DFT results

mBEEF gives rhombohedral chromium trichloride a largest single-site spin moment (m_max) of 3.007 Bohr magnetons. Experimentally, it has an ordered moment of 2.86 μB (for Cr, at 5.5 K, by neutron diffraction, on a single crystal).